Compound & Symmetry & Case & Method & Result & experiment \\
\hline
PtHfTiO6 & P312 & (11-22) slab & r²SCAN+U & surface energy 1.51 J m-2 & - \\
Cd2TiNbO6 & R-3 & - & r²SCAN with independent particles and HSE06's gap, at 589 nm & double refraction at 589 nm (if that is longer than the direct-gap wavelength) 0.008; real part of the refractive index at 589 nm (provided the direct gap exceeds the photon energy) 2.25 & - \\
YMgAl & P63/mmc & (11-28) slab & DFT-PBEsol & surface energy 1.12 J m-2 & - \\
hafnon (HfSiO4) & - & - & r²SCAN, Reuss's bound at 300 K & Reuss bulk modulus K_R at 300 K (r2SCAN) 228.3 GPa & - \\
Zr3N2 & R-3c & (11-26) slab & DFT-r2SCAN & surface energy 2.18 J m-2 & - \\
Ge31Si & I-43m & - & DFT-r2SCAN & calculated bandgap 0.45 eV & - \\
PbHfO3 & R-3 & - & DFT-HSE06 & calculated lowest direct bandgap 4.89 eV & PbHfO3 (perovskite, Pbam): band gap 3.4 eV (optical measurement) \\
alpha-PbO2-type GeO2 & - & - & fully quasi-harmonic phonons in HSE06 (with r²SCAN's k-mesh correction) & HSE06 fully quasi-harmonic mean linear CTE at 300 K 5.1 ppm/K & GeO2 (amorphous, fused GeO2): linear thermal expansion coefficient 7.6 10⁻⁶/K \\
Cd17Ge2Te17 & Pmm2 & - & r²SCAN+rVV10 & G-modulus 14 GPa; Young's modulus of elasticity 38 GPa & - \\
LiSrO & P4/nmm & - & DFT-PBEsol & G-modulus 27 GPa; Young's modulus of elasticity 68 GPa & - \\
YNb3O6 & Cm & - & DFT-r2SCAN & volumetric mass density 5.85 g/cm³; decomposition energy ΔE_d (compound minus competing phases) 215 meV per atom; cohesive energy of the solid 6.82 eV per atom & - \\
Au4WO5 & I4 & - & r²SCAN+U & ΔE_f -0.83 eV per atom & - \\
Zr2Sn & P63/mmc & - & DFT-PBEsol & volumetric mass density 7.79 g/cm³; decomposition energy ΔE_d (compound minus competing phases) 16 meV per atom; total DOS at the Fermi energy 0.32 per eV per atom & - \\
Fe3Co4 & P4/mmm & - & DFT-r2SCAN & G-modulus 116 GPa; Young's modulus of elasticity 291 GPa & - \\
YInSiO4 & Pnma & - & DFT-r2SCAN & atomic volume 14.7 Å^3/atom & - \\
Cu5V2O8 & P-1 & - & r²SCAN+U & volumetric mass density 4.75 g/cm³; decomposition energy ΔE_d (compound minus competing phases) 17 meV per atom & - \\
FeCo5Ga4 & P4/mmm & - & DFT-r2SCAN & largest atomic magnetic moment 3.09 μB; magnetization 0.51 T; absolute value of the spin polarization at E_F 5 %; energy gain of the FM state over the most stable alternative spin configuration 118 meV per magnetic atom & - \\
SrThV2O6 & Pmc21 & temperature: 300 & Boltzmann equation in PET-OMat, on a structure that the potential relaxed and DFT didn't & off-diagonal fraction κ_OD/κ_L at 300 K (phonon Boltzmann transport, MLFF) 14.55 %; MLIP-BTE ratio of four-phonon to total scattering for heat-conducting modes at T = 300 K 3.8 %; MLIP-BTE mean free path Λ_50 at 50% thermal conductivity accumulation at 300 K 35.3 nm; lattice thermal conductivity along the a axis at 300 K from the Boltzmann transport equation with a machine learning interatomic potential 4.71 W m⁻¹ K⁻¹; κ_ph,b (300 K, MLIP + BTE) 4.01 W m⁻¹ K⁻¹; κ_L along c at 300 K (MLIP-BTE) 3.31 W m⁻¹ K⁻¹ & - \\
ordered Ge3Sb1.5As0.5 & Pm & - & r²SCAN+rVV10 & net magnetization 0.00 μ_B/atom & - \\
Ni8Mn4OS11 & P63mc & - & DFT-r2SCAN & ΔE_f -0.71 eV per atom & - \\
cristobalite-type BPO4 & I-4 & temperature: 300 & DFT-HSE06 & largest principal value of the lattice thermal conductivity tensor at 300 K (HSE06, phonon BTE) 51.06 W m⁻¹ K⁻¹; HSE06-BTE average κ_lat at 300 K with no isotope scattering 48.55 W m⁻¹ K⁻¹; HSE06-BTE ratio of four-phonon to total scattering for heat-conducting modes at T = 300 K 11.7 %; phonon mean free path at 50% cumulative lattice thermal conductivity at 300 K (BTE, HSE06) 44.6 nm; aa component of the lattice thermal conductivity tensor at 300 K (phonon Boltzmann equation, DFT-HSE06) 51.06 W m⁻¹ K⁻¹; BTE-calculated LTC along the b axis at 300 K using HSE06 51.06 W m⁻¹ K⁻¹ & - \\
Cu2MgO4 & I41/a & gap: own, wavelength: 365, period: 100, width: 30, height: 150 & r²SCAN, with independent particles & Re(ñ) of the film at 365 nm 1.77; optical constant k of the film at 365 nm 2.25 & - \\
Ga2SnSe3 & P63mc & - & r²SCAN+rVV10 & ΔE_f -0.57 eV per atom & - \\
Be4BC & P4/mmm & spin-orbit: if heavy & DFT-r2SCAN & r2SCAN electron-phonon resistivity at 300 K in the lowest-resistivity direction, including any SOC correction 7.53 μΩ cm; r2SCAN electrical resistivity anisotropy ratio (max/min, including any SOC correction) 1.52; r2SCAN Ziman electron-phonon resistivity at 77 K, SOC-corrected where applicable 0.23 μΩ cm; r2SCAN phonon-limited temperature coefficient of resistivity α at 300 K with any correction for spin-orbit coupling 0.575 % per K; r2SCAN Drude scattering time τ of electrons at 300 K, including any SOC correction 15.0 fs; plasma frequency ω_p (r²SCAN, with any spin-orbit correction) 6.19 eV & - \\